Computed values

Calculations on InGa4P5 [Cm] with GFN1-xTB (tight binding) yield a volume per atom of 23 A^3/atom. Calculations on SrCaTi2O6 [P4/mmm] with MACE-MPA-0 (machine-learned potential) yield a volume per atom of 12 A^3/atom. With DFT-PBEsol, we obtain for Cs₂CoSeSF [Cm, #8] (ε_[11-20] = -1%, uniaxial) (remark: doubtful: it relaxed to a cell whose proportions differ from the given one's by over 8%) a volume per atom of 22 A^3/atom. With GFN1-xTB (tight binding), we obtain for Ti6O [P-31c] a volume per atom of 16 A^3/atom. Experimentally, it has a volume of 15.49 Å³/atom (diffraction). With DFT-PBEsol, we obtain for Ni₁₂AlAgCu₂ [P-1, #2] (biaxial ε∥ = -1.5%, (010) plane) a volume per atom of 11 A^3/atom. With DFT-r2SCAN, we obtain for Mg₂AlTaO₆ [R3, #146] a volume per atom of 10 A^3/atom. Calculations on Hf₂Zr₂CN₃ [P3m1, #156] (at p = 3 GPa) with DFT-PBEsol yield a volume per atom of 12 A^3/atom. Calculations on CaLa₂ZrO₆ [R3, #146] with DFT-PBEsol yield a volume per atom of 15 A^3/atom.